* lanthanum yttriate in Ibca, orthorhombic: DFT-HSE06 calculated E_g^dir 5.24 eV, theoretical density 5.55 g/cm³, formation energy with respect to competing phases 32 meV atom⁻¹
* KTaB2O6 in Pmn21: DFT-HSE06 calculated E_g^dir 5.58 eV
* 2H-copper scandium oxide in P6_3/mmc, hexagonal: r2SCANh calculated E_g^dir 3.39 eV, theoretical density 4.60 g/cm³, formation energy with respect to competing phases 0 meV atom⁻¹; vs experiment: CuScO2 (3-layer polytype, R-3m): optical gap 3.88 eV (powder, UV-vis absorption spectra)
* Ga4GeSb2Te in I-42m, tetragonal: HSE06+D3 calculated E_g^dir 1.07 eV, calculated band gap with SOC 0.74 eV, theoretical density 5.63 g/cm³, formation energy with respect to competing phases 7 meV atom⁻¹
* CuIn2AsTe2 in Cc: DFT-HSE06 calculated E_g^dir 0.65 eV, calculated band gap with SOC 0.47 eV
* lithium indium double tungstate in C2/c, monoclinic: DFT-r2SCAN calculated E_g^dir 3.68 eV
* GaCdPS in R3m, rhombohedral: HSE06+D3 calculated E_g^dir 2.33 eV, calculated band gap with SOC 2.30 eV, theoretical density 4.67 g/cm³, formation energy with respect to competing phases 37 meV atom⁻¹
* ordered Cd0.75Zn0.25Se in P-43m, cubic: DFT-HSE06 calculated E_g^dir 1.70 eV, calculated band gap with SOC 1.56 eV